DFT results

We ran r²SCAN on a neutral indium vacancy in In₂STe₂ (Fdd2, No. 43) (supercell of 30 atoms) and found that its total spin magnetic moment of the cell is 1 Bohr magnetons and its maximum local spin moment is 0.322 Bohr magnetons. When In₃GaAl₄As₈ (Pm, No. 6) is calculated with evGW0@r²SCAN, the calculated E_g is 1.5 eV. When a neutral gold-on-calcium antisite defect in CaPtAuAl₂ (P4/nmm, No. 129) (supercell of 30 atoms) is calculated with r²SCAN, the average outward breathing displacement of the defect's nearest neighbours is -0.013 Å and the maximum change in position of a host atom is 0.127 Å. We ran optB88-vdW on a freestanding sheet of ZrSeTe (P2₁/m, No. 11) (number of layers: 2) and found that its density of states N(E) averaged over approximately E_F ± 0.2 eV is 0.147 states/eV per atom. We ran HSE06 on Al₂SeS₂ (Cc, No. 9) and found that its calculated E_g is 3.2 eV. When P substituting for Te (site 3 of 3) in Hf4S4SeTe3 (P1) (1 in 6) is calculated with optB88-vdW (remark: doubtful: the average over energy may be far from the value at the Fermi level itself, and can even change the other way), the density of states N(E) averaged over approximately E_F ± 0.4 eV is 0.202 states/eV per atom. We ran TPSS on Pt₂Co₃Ni₂Al₇ (P2/m, No. 10) and found that its density of states N(E) averaged over approximately E_F ± 0.4 eV is 0.405 states/eV per atom, its spin polarisation of the electronic states near the Fermi level is -7.80 % and its maximum local spin moment is 0.851 Bohr magnetons. When ReGe₅N₆O₃ (P1, No. 1) (large pair separation) is calculated with r²SCAN, the total spin magnetic moment of the cell is 2 Bohr magnetons, the maximum local spin moment is 0.446 Bohr magnetons and the pair binding energy (negative = bound) is -0.083 eV. We ran GGA-PBEsol on the (010) surface of Y6CSe5 (C2/m) (5.9 Å film) and found that its density of states N(E) averaged over approximately E_F ± 0.2 eV is 0.643 states/eV per atom. When a (11-20)-oriented film of Fe₃CoNi (≈7-Å-thick layer) is calculated with GGA-PBEsol (remark: not the ground state), the length of lattice vector a is 4.255 Å, the unit-cell edge length b is 10.27 Å, the average distance from each atom to its closest neighbor is 2.378 Å and the out-of-plane distance between the outermost atoms is 6.377 Å. When Mg₅CuO₆ (C2/m, No. 12) is calculated with HISS (remark: doubtful), the calculated widest gap in the density of states around E_F is 4.529 eV. We ran PET-OMat-S (machine-learned potential) on Cs₂TaCl₆ (P-3m1, No. 164) and found that its formation energy is -1.8 eV atom⁻¹. Experimentally, Cs2TaCl6 (Fm-3m) has a formation enthalpy of -1711 kJ/mol, or -1.97 eV/atom (single crystal, 298 K). We ran SCAN+rVV10 on FeCoPt (P-6m2, No. 187) and found that its density of states N(E) averaged over approximately E_F ± 0.2 eV is 0.479 states/eV per atom, its mean carrier speed at the Fermi energy is 4.723 10⁵ m/s, its spin polarisation of the electronic states near the Fermi level is -46.23 % and its maximum local spin moment is 3.032 Bohr magnetons. When an arsenic substitutional on silicon in BaCuAlSi₂ (I-4m2, No. 119) (sublattice concentration 1/10) is calculated with OFR2 (remark: doubtful: it includes the strain energy of another functional's geometry), the ΔE_sub is -0.5 eV. When a neutral aluminum vacancy in InGa₂AlP₄ (P3m1, No. 156) (supercell of 32 atoms) is calculated with vdW-DF-C09 (remark: doubtful: the moment doesn't fit the electron count, so bands are partly filled on this k-mesh), the total spin magnetic moment of the cell is 0.562 Bohr magnetons and the maximum local spin moment is 0.146 Bohr magnetons. We ran r²SCAN on C substituting for O (next to 1 Nb) in KNbO3 (P4mm) (1 in 18) (remark: doubtful: the cells may differ in a second way, such as a distortion that only some of them made, so their differences needn't come from the stated change) and found that its calculated widest gap in the density of states around E_F is 1.646 eV and its calculated ε(lowest unoccupied) − ε(highest occupied) is 1.646 eV. We ran r²SCAN on Na₃AgAl₂B₂S₈ (C2, No. 5) and found that its hole conductivity effective mass (directional harmonic mean) is 1.177 m0 and its median energy of optical excitations is 7.008 eV. When magnesium acetylide (P4₂/mnm, No. 136) is calculated with HSE06, the calculated widest gap in the density of states around E_F is 3.793 eV and the calculated ε(lowest unoccupied) − ε(highest occupied) is 3.793 eV. We ran HSE12 on a (100)-oriented surface of Zr₂PtSi₂ (Immm, No. 71) (d_slab = 7.6 Å) (remark: doubtful: it includes the strain energy of another functional's geometry) and found that its surface energy is 2.4 J/m^2. When a nickel substitutional on cobalt in Y₅Co₂Pt (Fmmm, No. 69) (sublattice concentration 1/8) is calculated with optB88-vdW, the density of states N(E) averaged over approximately E_F ± 0.4 eV is 0.955 states/eV per atom. When In4P3Sb (R3m) is calculated with PET-OMat-S (machine-learned potential), the B_0 is 50 GPa. When a freestanding sheet of SbSeCl (C2/m, No. 12) (number of layers: 2) is calculated with HSE06+D3, the calculated minimum direct band gap is 1.868 eV. We ran LDA on Y2NiN2 (I4/mmm) and found that its density of states N(E) averaged over approximately E_F ± 0.2 eV is 0.242 states/eV per atom. When delta′-NbN (P63/mmc) is calculated with HSE12s, the mean atomic volume is 10 Å^3/atom. In experiments on it, the volume is 10.55 Å³/atom (diffraction).